Calculated properties

red copper oxide (space group Pn-3m)
functional: optB88-vdW
remark: without LO-TO splitting
highest phonon wavenumber at q = 0 (without LO–TO splitting): 626 cm⁻¹
expt.: highest zone-centre phonon 605 cm⁻¹ (cuprite, single crystal, infrared reflectance with Kramers-Kronig transformation)